First-principles data

## LiIrF$_6$ (R$\bar{3}$)
r²SCAN results
atomic volume: 12 A^3/atom
measured: volume = 12.60 Å³/atom (diffraction)

## VMo$_2$TaS$_8$ (Pmm2), neutral vacancy on the S sublattice (next to 2 Mo and 1 V), pure-element reservoirs, 24-atom supercell
HSE06+D3(BJ) results
remark: doubtful: it includes the strain energy of another functional's geometry
defect formation enthalpy ΔH$_f$: 3.4 eV

## Fe$_2$IrRh$_6$ (C2/m), (100) facet, d$_{slab}$ = 12.4 Å
optB88-vdW results
workfunction: 5.0 eV

## WCoNi2 (I4/mmm)
r²SCAN results
mean Fermi speed: 2.719 10⁵ m/s
VRH shear modulus G: 120.7 GPa
Hill-averaged Young's modulus: 317.1 GPa
C11: 382.7 GPa
C12: 261.1 GPa
C13: 213.2 GPa

## Zr8C4N3O (R-3m), neutral Zr vacancy (next to 3 C and 3 N), 32-atom cell
r²SCAN results
average DOS within approximately ±0.4 eV of the Fermi level: 0.224 states/eV per atom

## NaICl2 (R-3m), Te substituting for I, 1 in 7
r²SCAN results
substitution energy: 1.0 eV

## LaGa$_3$Al (I4mm), (100) facet, d$_{slab}$ = 4.5 Å
HSE06 results
workfunction: 4.4 eV

## Cu$_5$Al$_2$ (R$\bar{3}$m), (10$\bar{1}$1) facet, d$_{slab}$ = 11.5 Å
BEEF-vdW results
remark: doubtful: a label or description may not fit the structure that was computed
average DOS within approximately ±0.2 eV of the Fermi level: 0.331 states/eV per atom

## TaCo$_5$Cu$_2$ (I4/mmm)
r²SCAN results
atomic volume: 12 A^3/atom

## NiSe (P-3m1), sheet, 4 layers
r²SCAN+rVV10 results
avg. NN distance r$_{NN}$: 2.304 Å
z$_{max}$ − z$_{min}$ of the atomic positions: 21.68 Å
average interlayer distance d: 6.169 Å

## B2 NiAl, vanadium substituting for Al, site fraction 1/16
PBEsol results
average DOS within approximately ±0.4 eV of the Fermi level: 0.544 states/eV per atom
electron spin polarization in an energy window around E$_F$: 0.66 %
net spin magnetization integrated over the cell: 0.697 μB
highest spin magnetic moment among all atomic sites: 0.334 μB

## BaNi3Zn2 (P6/mmm), neutral Zn vacancy, 36-atom cell
r²SCAN results
average outward displacement of the defect's nearest neighbors: 0.038 Å
maximum change in position of a host atom: 0.295 Å

## ullmannite-type IrSbS
PBEsol results
atomic volume: 18 A^3/atom
measured: IrSbS (Pca21): volume = 18.23 Å³/atom (diffraction)

## IrSbAs, (001)-oriented film, approximately 9 Å thick, indexed in the unit cell of the ordered structure
vdW-DF-cx results
theoretical bandgap energy: 0.0 eV

## ZrPbO4 (I41/a), (110) surface, 5.5 Å film
WC results
electron affinity: 5.1 eV

## Fe$_2$Al (P$\bar{3}$m1)
r²SCAN results
theoretical bandgap energy: 0.0 eV

## VWAsP (Pmn21), (010) surface, 17.1 Å film
LDA results
theoretical bandgap energy: 0.0 eV

## Cd$_8$Te$_3$Se$_4$S (Cm)
r²SCAN results
direction-averaged hole mass m$_h$ (harmonic mean): 0.269 m₀
Cd$_2$SeS–Cd$_2$TeSe mixing energy (Pmc21 endmembers as reference): 11.19 meV/atom

## Cd$_4$Hg$_2$Se$_5$Te (Cm)
HSE06 results
E$_f$: -0.6 eV atom⁻¹

## CdZn2O3 (Pm), N substituting for O (site 4 of 6), 4.17% N
PBEsol results
net spin magnetization integrated over the cell: 1.038 μB
highest spin magnetic moment among all atomic sites: 0.458 μB

## ordered Hf$_{0.6}$Ti$_{0.4}$S$_2$ (C2/m), two-dimensional (2D) nanosheet, 1-layer
rVV10 results
VBM depth below vacuum: 6.3 eV

## Ta3Mo8 (C2/m), Hf substituting for Ta (site 2 of 2), 1 in 9
r²SCAN+rVV10 results
average DOS within approximately ±0.4 eV of the Fermi level: 0.476 states/eV per atom

## AgTaS3 (Cmcm)
r²SCAN results
theoretical bandgap energy: 0.0 eV

## BaIr (P63/mmc), (10-10) surface, 11.3 Å film
HSE06 results
remark: doubtful: it includes the strain energy of another functional's geometry
surface energy: 0.7 J m-2